{"compound": "C1 Li2 N2", "space_group": "No. 166", "method": "DFT (r2SCAN)", "density ρ [g/cc]": 1.70, "energy above the convex hull of competing phases [meV atom⁻¹]": 8, "cohesive energy Ec [eV/atom]": 4.83, "experimental value": "C1 Li2 N2 (tetragonal, I4/mmm): density = 1.51 g/cm³"}
{"compound": "Fe3GeTe2", "space_group": "P63/mmc", "method": "r²SCAN+rVV10", "net magnetization [μ_B/atom]": 1.16, "experimental value": "saturation moment per atom = 0.7391 μB (2 K, vibrating-sample magnetometry)"}
{"compound": "C1 Ti7", "space_group": "No. 156", "method": "DFT (PBEsol)", "density ρ [g/cc]": 4.67, "D(EF) [per eV per atom]": 0.84}
{"compound": "Co1 Ga5 Sc1", "space_group": "No. 123", "method": "DFT (r2SCAN)", "density ρ [g/cc]": 6.81, "energy above the convex hull of competing phases [meV atom⁻¹]": -25, "cohesive energy Ec [eV/atom]": 3.71, "D(EF) [per eV per atom]": 0.29}
{"compound": "As1 Bi1 O4", "space_group": "No. 125", "method": "hybrid DFT (HSE06)", "calculated Eg (direct) [eV]": 2.86, "calculated fundamental gap including spin–orbit effects [eV]": 2.37}
{"compound": "K1 O3 V1", "space_group": "No. 57", "method": "hybrid DFT (HSE06)", "calculated Eg (direct) [eV]": 4.66, "experimental value": "band gap = 3.1 eV (powder, 295 K, diffuse reflectance)"}
{"compound": "Bi1 K1 O2", "space_group": "No. 15", "method": "DFT (r2SCAN)", "density ρ [g/cc]": 6.09, "energy above the convex hull of competing phases [meV atom⁻¹]": -51, "cohesive energy Ec [eV/atom]": 3.70}
{"compound": "Be1 Cu3 Li2", "space_group": "No. 166", "method": "DFT (r2SCAN)", "formation energy per atom [eV/atom]": -0.03}
{"compound": "Pd1 S1 Se1", "space_group": "No. 4", "method": "r²SCAN+rVV10", "net magnetization [μ_B/atom]": 0.00}
{"compound": "B2 Ca1 Mg5 Y2", "space_group": "No. 156", "method": "a learned potential, on a structure that the potential relaxed and DFT didn't", "MLIP-relaxed volume (no DFT relaxation) [Å^3/atom]": 22.24, "MLIP formation energy (MLIP-relaxed structure, no DFT relaxation) [eV/atom]": -0.133, "ML-potential decomposition energy (negative if stable, structure relaxed by the potential and not by DFT) [meV atom⁻¹]": 133}
{"compound": "Se3 Y2", "space_group": "No. 63", "method": "r²SCAN+D4", "formation energy per atom [eV/atom]": -2.17}
{"compound": "Al3 Be1 Li4", "space_group": "No. 115", "method": "DFT (r2SCAN)", "formation energy per atom [eV/atom]": -0.12}
{"compound": "beta-NaS", "method": "r²SCAN+rVV10", "density ρ [g/cc]": 2.14, "energy above the convex hull of competing phases [meV atom⁻¹]": -17, "experimental value": "density = 2.05 g/cm³ (β, Li2O2 type)"}
{"compound": "elpasolite Cs2KBiF6", "method": "r²SCAN+rVV10", "calculated band gap [eV]": 5.39}
{"compound": "F1 O3 Tc1", "space_group": "No. 113", "method": "r²SCAN+rVV10 with independent particles and HSE06's gap, at long wavelengths", "zero-frequency birefringence at the independent-particle level": 0.101, "index of refraction n(λ → ∞) at the independent-particle level": 2.25}
{"compound": "In3 Nb1 S2", "space_group": "No. 187", "method": "r²SCAN+rVV10", "formation energy per atom [eV/atom]": -0.70}
{"compound": "Ba1 Pd2 Sb2", "space_group": "No. 129", "method": "DFT (r2SCAN)", "net magnetization [μ_B/atom]": 0.00}
{"compound": "Pb2ThO4", "space_group": "I4/mmm", "method": "r²SCAN+rVV10", "density ρ [g/cc]": 9.60, "energy above the convex hull of competing phases [meV atom⁻¹]": 35, "cohesive energy Ec [eV/atom]": 5.93}
{"compound": "Au1 F6 Rb2 Rh1", "space_group": "No. 225", "method": "r²SCAN+rVV10", "V/N [Å^3/atom]": 16.4}
{"compound": "Hf1 S1 Se2", "space_group": "No. 11", "method": "hybrid DFT (HSE06)", "calculated Eg (direct) [eV]": 1.36}
{"compound": "B1 Cl3 H4 Li4", "space_group": "No. 36", "method": "DFT (r2SCAN)", "V/N [Å^3/atom]": 14.3}
{"compound": "SrCuPF", "space_group": "P4/nmm", "method": "DFT (r2SCAN)", "middle plasma frequency divided by the lowest": 14.5}
{"compound": "B4 Mg1 Rh6", "space_group": "No. 187", "method": "DFT (r2SCAN)", "formation energy per atom [eV/atom]": -0.29}
{"compound": "As3 Mg5 Pd4", "space_group": "No. 215", "method": "DFT (r2SCAN)", "formation energy per atom [eV/atom]": -0.52}
{"compound": "BaPdBi", "space_group": "P213", "method": "DFT (r2SCAN)", "density ρ [g/cc]": 7.76, "energy above the convex hull of competing phases [meV atom⁻¹]": 62, "cohesive energy Ec [eV/atom]": 3.60, "D(EF) [per eV per atom]": 0.22}
{"compound": "Cs2 S3", "space_group": "No. 36", "method": "r²SCAN+rVV10, for one domain at 0 K", "absolute value of the piezoelectric charge constant d33 along the c axis [pC/N]": 7.9}
{"compound": "CHAsO", "space_group": "No. 31", "method": "DFT (r2SCAN)", "formation energy per atom [eV/atom]": -0.09}
{"compound": "Pb6 S17 Sb6", "space_group": "No. 18", "method": "DFT (r2SCAN)", "total (electronic + ionic) dielectric constant": 53.3}
{"compound": "C8 Mo1 Nb8", "space_group": "No. 162", "system": "wavelength: 633, thickness: 10", "method": "PBEsol, for the best-conducting or the mean polarisation", "remark": "above a zero of ε1 at 2.77 eV that is too damped to count", "lowest plasmon energy for the electric field along the most conductive direction or averaged over directions [eV]": 22.90}
{"compound": "Se2 Sn1", "space_group": "No. 166", "system": "temperature: 300, bands: hse06, carriers: electrons, doping: 19", "method": "strained cells' levels (r²SCAN, without spin-orbit coupling)", "CBM deformation potential E_def [eV]": 2.2}
{"compound": "Cu1 P1 S1 Si1", "space_group": "No. 31", "method": "DFT (r2SCAN)", "V/N [Å^3/atom]": 17.7}
{"compound": "tetradymite-type Hf2PTe2", "method": "r²SCAN, from the Fermi surface", "average plasma frequency [eV]": 3.95}